{"compound": "cubic Co4WAl", "space_group": "F-43m", "method": "PET-OMat-S (machine-learned potential)", "lowest optical phonon at the zone centre (negative if imaginary) [cm⁻¹]": -93.89}
{"compound": "ZnGeN2", "space_group": "R3m", "system": "+1.6% biaxial strain in the (0001) plane", "experiment": "unstrained ZnGeN2 (Pna21): band gap 3.2 eV", "method": "PBEsol0", "calculated band gap [eV]": 0.98}
{"compound": "monoclinic InMgTe2I", "space_group": "P2/m", "method": "PBEsol", "energy of formation [eV per atom]": -0.44}
{"compound": "orthorhombic CoCrF2Cl2", "space_group": "Cmmm", "method": "PBEsol", "lowest optical phonon at the zone centre (negative if imaginary) [cm⁻¹]": -31.36}
{"compound": "orthorhombic Ru2SrBaO6", "space_group": "Imm2", "system": "+3% uniaxial deformation along [010]", "method": "SevenNet-0 (machine-learned potential)", "volume [Å³ per atom]": 13.2}
{"compound": "tetragonal Ni5PtCoFe7", "space_group": "P4mm", "method": "PBEsol", "energy of formation [eV per atom]": -0.03}
{"compound": "Au2PbGeSe4", "space_group": "I-4", "method": "PET-MAD-S 1.6 (machine-learned potential)", "volume [Å³ per atom]": 28.1}
{"compound": "PbSi3C2Ge2", "space_group": "Cmm2", "system": "-3% uniaxial strain along [001], other dimensions held", "method": "SevenNet-l3i5 (machine-learned potential)", "remark": "doubtful: it relaxed to a cell whose proportions differ from the given one's by over 8%", "energy relative to the unstrained cell [meV/atom]": 6.331, "uniaxial stress, positive in tension [GPa]": -4.015}
{"compound": "tetragonal ZnCdTe2", "space_group": "P-4m2", "method": "PBE", "calculated band gap [eV]": 0.72}
{"compound": "trigonal Ge4Si5C3", "space_group": "P3m1", "system": "external pressure of 6 GPa", "method": "r2SCAN+D3(BJ)", "change in volume [%]": -5.310}
{"compound": "monoclinic AlCuCl4", "space_group": "P2/m", "system": "-1.2% uniaxial deformation along [100]", "method": "PBE+D3(BJ)", "lattice constant a [Å]": 5.682, "lattice constant b [Å]": 3.463, "lattice constant c [Å]": 6.240, "density [g/cm³]": 3.143, "mean distance to the nearest neighbour [Å]": 2.347, "shortest distance from Cu to its first shell of neighbours [Å]": 2.461}
{"compound": "Na3As-type Na3Sb", "experiment": "volume 29.48 Å³/atom (diffraction)", "method": "PBEsol", "volume [Å³ per atom]": 28.8}
{"compound": "orthorhombic GaInP2", "space_group": "Pmn21", "system": "+2% strain along [100], no Poisson relaxation", "experiment": "unstrained GaInP2 (alloy, F-43m): band gap 1.9 eV (295 K)", "method": "GLLB-SC", "calculated band gap [eV]": 1.87}
{"compound": "Li8HfO6", "space_group": "R-3", "method": "PBEsol", "mean electron mass [electron masses]": 0.60}
{"compound": "Cu3Pb", "space_group": "P-6m2", "method": "MACE-MPA-0 (machine-learned potential)", "energy of formation [eV per atom]": 0.36}
{"compound": "HfZr2GeO8", "space_group": "P-4m2", "method": "PBE", "volume [Å³ per atom]": 11.3}
{"compound": "monoclinic LiKH2Te2", "space_group": "Pm", "system": "+1.6% uniaxial deformation along [001]", "method": "optB88-vdW", "mean electron mass [electron masses]": 0.51}
{"compound": "Pb2SSe", "system": "nanosheet", "method": "HSE06", "remark": "doubtful", "ionization potential [eV]": 4.61}
{"compound": "orthorhombic Cd2BaS3", "space_group": "Cmmm", "system": "external pressure of 2 GPa", "method": "PBEsol", "lattice constant a [Å]": 5.144, "lattice constant b [Å]": 15.01, "lattice constant c [Å]": 3.982, "density [g/cm³]": 4.949, "mean distance to the nearest neighbour [Å]": 2.608}
{"compound": "orthorhombic Au2Cs2Br5F", "space_group": "Fmm2", "method": "PBEsol", "mean electron mass [electron masses]": 0.40}
{"compound": "tetragonal Li2BC2", "space_group": "I4/mmm", "system": "cell parameters taken from Sc2BC2", "method": "PBE", "density of states within about 0.2 eV of the Fermi level [states/eV per atom]": 0.511}
{"compound": "monoclinic Ga6Se7", "space_group": "P21/m", "method": "vdW-DF-cx", "calculated band gap [eV]": 0.00}
{"compound": "Ba6IrMn5O18", "space_group": "P3m1", "method": "PBE+U", "net moment [μB per atom]": 0.65}
{"compound": "orthorhombic Al2GaP2As", "space_group": "Imm2", "system": "shear strain of +1.5% between the [001] and [100] directions", "method": "GFN1-xTB (tight binding)", "lowest optical phonon at the zone centre (negative if imaginary) [cm⁻¹]": 82.34}
{"compound": "LiYHfZrO6", "space_group": "I-4", "method": "PBE", "energy of formation [eV per atom]": -3.16}
{"compound": "Ba2CaWO6", "space_group": "I4/m", "method": "PBEsol", "mean electron mass [electron masses]": 0.81}
{"compound": "trigonal Hf2SSeTe2", "space_group": "P3m1", "method": "r2SCAN+rVV10", "calculated band gap [eV]": 0.00}
{"compound": "cubic ZnTe", "space_group": "F-43m", "experiment": "volume 28.22 Å³/atom (diffraction)", "method": "PBE", "volume [Å³ per atom]": 29.3}
{"compound": "monoclinic Al3GaN4", "space_group": "Cm", "method": "r2SCAN", "hole mass (harmonic mean over directions) [m_e]": 0.684}
{"compound": "hexagonal CdS", "space_group": "P-6m2", "method": "WC", "mean Fermi velocity [10⁵ m/s]": 3.814}
{"compound": "monoclinic NiW2P3", "space_group": "C2/m", "method": "PBE", "volume [Å³ per atom]": 14.2}
{"compound": "calcite-type GaBO3", "space_group": "R-3c", "system": "+2% equibiaxial strain in (10-10)", "method": "PBEsol", "mean electron mass [electron masses]": 0.54}